Calculated properties

vdW-DF-cx run on YAH (YAlO3) finished: a = 3.450 Å, cell parameter along the c axis = 11.412 Å [experiment: a = 3.678, c = 10.52 Å (hexagonal)]
DFT (PBEsol) run on orthorhombic BiCu3S3 in P212121 (remark: it relaxed far from the starting structure) finished: a = 6.319 Å, unit-cell parameter b = 7.460 Å, cell parameter along the c axis = 10.475 Å [experiment: a = 6.706 Å (300 K, powder XRD, on the paper's own axes)]
revPBE+D3 run on α-As2Te3 in C2/m finished: a = 13.853 Å, unit-cell parameter b = 4.008 Å, cell parameter along the c axis = 9.568 Å, β = 96.35 deg [experiment: a = 14.4 Å (300 K, on the paper's own axes)]
rev-vdW-DF2 run on AgPd(IO3)3 in P-1 finished: a = 7.237 Å, unit-cell parameter b = 8.039 Å, cell parameter along the c axis = 8.523 Å, angle between the b and c axes = 63.40 deg, β = 76.53 deg, γ = 82.71 deg
DFT (PBEsol) run on cubic CsPbCl3 in Pm-3m finished: a = 5.618 Å [experiment: a = 5.61 Å (cubic perovskite)]
PBE0 run on tetragonal Rh2TiSn in I4/mmm finished: a = 4.106 Å, cell parameter along the c axis = 7.271 Å
revPBE run on fluorite-type AuGa2 finished: a = 6.260 Å [experiment: a = 6.075 Å (fluorite type)]
r2SCAN+rVV10 run on triclinic Ce6Si4S17 in P-1 finished: a = 8.947 Å, unit-cell parameter b = 9.994 Å, cell parameter along the c axis = 14.279 Å, angle between the b and c axes = 82.12 deg, β = 86.93 deg, γ = 89.47 deg
DFT (PBEsol) run on beta-MnB finished: a = 5.364 Å, unit-cell parameter b = 2.963 Å, cell parameter along the c axis = 4.069 Å [experiment: a = 5.539, b = 2.962, c = 4.127 Å (single crystal, 295 K, single-crystal X-ray diffraction, on the paper's own axes)]
BLYP run on Ba2TbNbO6 in I4/m finished: a = 6.077 Å, cell parameter along the c axis = 8.661 Å [experiment: a = 5.984, c = 8.482 Å (diffraction)]
BEEF-vdW run on Tl2O3 in Ia-3 finished: a = 10.838 Å [experiment: a = 10.59 Å (D5_3 (bixbyite type), diffraction)]
r2SCAN0 run on monoclinic CoPS3 in C2/m finished: a = 5.938 Å, unit-cell parameter b = 10.293 Å, cell parameter along the c axis = 6.950 Å, β = 106.63 deg [experiment: a = 5.899, b = 10.214, c = 6.666 Å (298 K, synchrotron powder XRD, on the paper's own axes)]